DFT results

Within AM05, MnZnS2 [Cm] is found to have a largest local spin magnetic moment μ_spin of 4.319 μ_B.
Within revTPSS, a 2D form of rhombohedral bismuth(III) iodide [#148] (2 layers) is found to have a valence band maximum below the vacuum level of 6.53 eV. Measurements on BiI3 (R-3) find an ionisation energy of 6 eV (film, ultraviolet photoelectron spectroscopy).
Within DFT-PBEsol, the (110) surface of B2 FeRh [Pm-3m] (12.6 Å film) is found to have a total magnetic moment per atom of 2.11 μB/atom.
ordered Sn₀.₂₅Si₀.₂₅Ge₀.₅(110) [#122] (8.4 Å film, hydrogen-capped) was studied in HSE06@PBE, where its E_vac − E_CBM equals 3.11 eV.
Within SCAN, BAlNP(11-20) [#160] (9.5 Å film) is found to have a valence band maximum below the vacuum level of 5.25 eV.
CuGaPCl [R3m] was studied in SevenNet-l3i5+D3(BJ) (machine-learned potential), where its bulk modulus B equals 62 GPa.
Within DFT-PBEsol, P_O (2-fold site) in vanadium(IV) oxide [#62] (1 in 16) is found to have a cell length a of 5.713 angstrom, a unit-cell parameter b of 3.765 angstrom, a lattice constant c of 8.325 angstrom, an average distance from the dopant site to its 2 nearest neighbors of 2.218 angstrom and a relative change in volume per atom of -3.991 %.
magnesium monoxide(110) (10.4 Å film) was studied in HSE06@PBE, where its calculated smallest valence-to-conduction band gap at the same k-point equals 3.684 eV. As measured, bulk MgO (Fm-3m) has a band gap of 8.0 eV (probably optical gap).
MoW₂ [#139] was studied in EAM (force field), where its average volume per atom equals 15.9 A^3/atom.
Within WC, N_C in Nb₂SC MAX phase (1 in 8) is found to have a D(E) averaged from about 0.4 eV below to about 0.4 eV above EF of 0.469 states/eV per atom.
N_O (next to 3 Mg and 1 Zn) in ordered Mg₀.₅Zn₀.₅O [#156] (1 in 18) was studied in DFT-PBE, where its total magnetic moment per cell equals 1 μ_B and its largest local spin magnetic moment μ_spin equals 0.459 μ_B.
SnTiS₄ [#12] was studied in PBE+D3(BJ), where its mean interlayer spacing ⟨d⟩ equals 5.552 angstrom.
Within DFT-PBE, CeAg₂As₂(11-20) [#164] (4.4 Å film) is found to have a surface formation energy of 0.72 J m-2.
Within DFT-r2SCAN, NaCl-type cadmium monosulfide is found to have an average volume per atom of 20.3 A^3/atom. Experimentally, CdS (F-43m) has a volume of 24.81 Å³/atom (diffraction).
AlInGa2Sb4 [Pm] was studied in DFT-r2SCAN, where its average volume per atom equals 30.5 A^3/atom.
Within DFT-PBEsol, Lu₄S₅O(100) [#5] (4.9 Å film) is found to have a valence band maximum below the vacuum level of 5.37 eV.
Within DFT-PBEsol, NbVS₄(100) [#65] (8.2 Å film) is found to have a work function Φ of 5.27 eV.
AlGaInP₃(010) [#8] (5.9 Å film) was studied in HSE06@PBE, where its calculated smallest valence-to-conduction band gap at the same k-point equals 1.549 eV.
NbTi₂N₃(110) [#139] (6.4 Å film) was studied in DFT-PBEsol, where its surface formation energy equals 1.47 J m-2.
Within HSE06@PBE, MoRb₄Se₃S [#160] is found to have a largest local spin magnetic moment μ_spin of 1.389 μ_B.
Within DFT-r2SCAN, Cd₃Nb [#221] is found to have an average volume per atom of 19.5 A^3/atom. Experiment gives it a volume of 18.72 Å³/atom (diffraction).
Ti₃ZrS₆O₂ [#38] was studied in DFT-PBE, where its formation energy from the elements equals -1.62 eV atom⁻¹.
Al₂Tl₂AuCo(11-20) [#166] (6.3 Å film) was studied in DFT-PBEsol, where its D(E) averaged from about 0.2 eV below to about 0.2 eV above EF equals 0.679 states/eV per atom.
Within PBE+D3(BJ), Seᵢ⁰ in Sn₂GeSSe₅ [#1] (36-atom cell) is found to have a calculated electronic gap between occupied and empty levels of 0.000 eV and a calculated largest eigenvalue gap in the neighborhood of the Fermi level of 0.203 eV.